compound; space group; system; experimental value; theory; remark; result
BaThP2O8; C2/c, monoclinic; neutral oxygen vacancy defect (VO) (site 3 of 4), 48 atoms per supercell; -; HSE06; -; "calculated widest gap near the Fermi level 5.157 eV; calculated gap between filled and empty levels 5.157 eV"
MgCd5Te6; P2, monoclinic; -; -; LDA; -; "calculated widest gap near the Fermi level 0.709 eV; calculated gap between filled and empty levels 0.709 eV"
InAl4P2As3; Imm2, orthorhombic; cadmium incorporated on the aluminum sublattice (CdAl) (site 1 of 4), 1 out of 12; -; HSE06; -; "calculated widest gap near the Fermi level 1.744 eV; calculated gap between filled and empty levels 0.000 eV"
In2Al2PAs3; P-4m2; Te substituting for P, 1 in 4; -; HSE06; -; "calculated widest gap near the Fermi level 1.491 eV; calculated gap between filled and empty levels 0.000 eV"
SrCu2B2O6; I4/mcm, tetragonal; neutral fluorine interstitial (F_{i}), 44 atoms per supercell; -; HISS; "not the ground state; doubtful"; calculated widest gap near the Fermi level 1.992 eV
Zn3WN4; Pmn21; Cd substituting for Zn (site 2 of 2), 1 in 12; undoped Zn3WN4 (Pmn21): band gap = 4.0 eV (powder, diffuse reflectance); r²SCAN; -; "calculated widest gap near the Fermi level 2.797 eV; calculated gap between filled and empty levels 2.797 eV"
KAgSiF6; P312, trigonal; neutral interstitial potassium (K_{i}), 27 atoms per supercell; -; r²SCAN; -; "calculated widest gap near the Fermi level 2.866 eV; calculated gap between filled and empty levels 0.000 eV"
Cd7STe6; R3m, rhombohedral; neutral tellurium vacancy defect (VTe) (site 5 of 6), 42 atoms per supercell; -; LDA; -; "calculated widest gap near the Fermi level 0.559 eV; calculated gap between filled and empty levels 0.559 eV"
CaTiF6; Fm-3m, cubic; chlorine incorporated on the fluorine sublattice (ClF), 1 out of 24; -; SOGGA; -; "calculated widest gap near the Fermi level 3.346 eV; calculated gap between filled and empty levels 3.346 eV"
RbPt2Se3; R-3m, rhombohedral; -; -; optPBE-vdW; -; "calculated widest gap near the Fermi level 0.991 eV; calculated gap between filled and empty levels 0.991 eV"
MgZrRhAl; F-43m; neutral Mg-on-Rh antisite, 32-atom cell; -; r²SCAN; -; "calculated widest gap near the Fermi level 0.336 eV; calculated gap between filled and empty levels 0.000 eV"
MgZnGa2Al2O8; Imm2, orthorhombic; neutral hydrogen interstitial (H_{i}), 28 atoms per supercell; -; GW (G₀W₀@r2SCAN); -; "calculated widest gap near the Fermi level 3.257 eV; calculated gap between filled and empty levels 3.257 eV"
tetragonal CaWO4; -; -; -; EV93; -; "calculated widest gap near the Fermi level 4.492 eV; calculated gap between filled and empty levels 4.492 eV"
RbZnInAs2; C2/m, monoclinic; -; -; WC; -; "calculated widest gap near the Fermi level 0.326 eV; calculated gap between filled and empty levels 0.326 eV"
NaCrSe2; R3m, rhombohedral; arsenic incorporated on the selenium sublattice (AsSe) (site 2 of 2), 1 out of 14; -; HSE06; -; "calculated widest gap near the Fermi level 0.939 eV; calculated gap between filled and empty levels 0.000 eV; net spin moment of the cell 20 μB; largest spin moment on one atom 3.226 μB"
RaSrHfSnO6; F-43m, cubic; -; -; DD-RSH-CAM; -; "calculated widest gap near the Fermi level 6.726 eV; calculated gap between filled and empty levels 6.726 eV"
Zn5SSe3Te; R3m, rhombohedral; -; -; DSH; -; "calculated widest gap near the Fermi level 1.749 eV; calculated gap between filled and empty levels 1.749 eV"
Cs2GeCl5Br; I4mm, tetragonal; -; -; MS-B86bl; -; "calculated widest gap near the Fermi level 3.101 eV; calculated gap between filled and empty levels 2.276 eV"
V2O5; Cc; -; V2O5 (Pmmn): band gap = 2.17 eV; WC; -; "calculated widest gap near the Fermi level 1.558 eV; calculated gap between filled and empty levels 1.558 eV"
Pb7STe6; P-1; -; -; HLE17; -; "calculated widest gap near the Fermi level 1.292 eV; calculated gap between filled and empty levels 1.292 eV"
Cd6SSe2Te3; P-4m2, tetragonal; neutral interstitial sulfur (S_{i}), 24 atoms per supercell; -; LDA; -; "calculated widest gap near the Fermi level 0.391 eV; calculated gap between filled and empty levels 0.391 eV"
Ba3W2O9; R-3c, rhombohedral; -; -; r2SCAN0; -; "calculated widest gap near the Fermi level 6.066 eV; calculated gap between filled and empty levels 6.066 eV"
SnGe3Si2N8; R-3m, rhombohedral; -; -; HSE06; -; "calculated widest gap near the Fermi level 2.586 eV; calculated gap between filled and empty levels 2.586 eV"
Mg3Pb4S7; R-3m, rhombohedral; neutral lead vacancy defect (VPb) (site 2 of 2), 42 atoms per supercell; -; r²SCAN; -; "calculated widest gap near the Fermi level 0.750 eV; calculated gap between filled and empty levels 0.000 eV"
AgBiW2O8; C2/m, monoclinic; neutral oxygen vacancy defect (VO) (site 2 of 5), 24 atoms per supercell; -; HSE06; -; "calculated widest gap near the Fermi level 2.030 eV; calculated gap between filled and empty levels 2.030 eV"
Ga5Al3As6Sb2; Pm, monoclinic; neutral gallium antisite on the antimony site (GaSb) (next to 1 Al and 3 Ga), 32 atoms per supercell; -; HSE06; -; "calculated widest gap near the Fermi level 0.582 eV; calculated gap between filled and empty levels 0.000 eV"
TiS3; P21/m; Al substituting for S (site 2 of 3), 1 in 24; undoped TiS3 (P21/m): band gap = 0.9 eV (77 K, photocurrent spectroscopy); HSE06+D3(BJ); doubtful: a hybrid seldom loses a moment, so this one has probably kept a false state from its start; "calculated widest gap near the Fermi level 0.393 eV; calculated gap between filled and empty levels 0.000 eV; net spin moment of the cell 0.000 μB; largest spin moment on one atom 0.000 μB"
Pb2SnSe2Te; P-3m1, trigonal; -; -; HSE06; -; "calculated widest gap near the Fermi level 0.550 eV; calculated gap between filled and empty levels 0.550 eV"
2H-WS2; P6_3/mmc, hexagonal; tin incorporated on the tungsten sublattice (SnW), 1 out of 8; undoped WS2 (P63/mmc): band gap = 1.49 eV (scanning tunnelling spectroscopy); r2SCAN+rVV10; -; "calculated widest gap near the Fermi level 0.651 eV; calculated gap between filled and empty levels 0.000 eV"
In4Al4P3As5; Cm, monoclinic; -; -; HSE06; -; "calculated widest gap near the Fermi level 1.660 eV; calculated gap between filled and empty levels 1.660 eV"
chalcopyrite AgInSe2; -; -; band gap = 1.18 eV; HSE06; -; "calculated widest gap near the Fermi level 1.018 eV; calculated gap between filled and empty levels 1.018 eV"
Al4N3P; Cmc2_1, orthorhombic; neutral nitrogen vacancy defect (VN) (site 1 of 2), 48 atoms per supercell; -; HSE06; -; "calculated widest gap near the Fermi level 1.159 eV; calculated gap between filled and empty levels 1.159 eV; net spin moment of the cell 1 μB; largest spin moment on one atom 0.054 μB"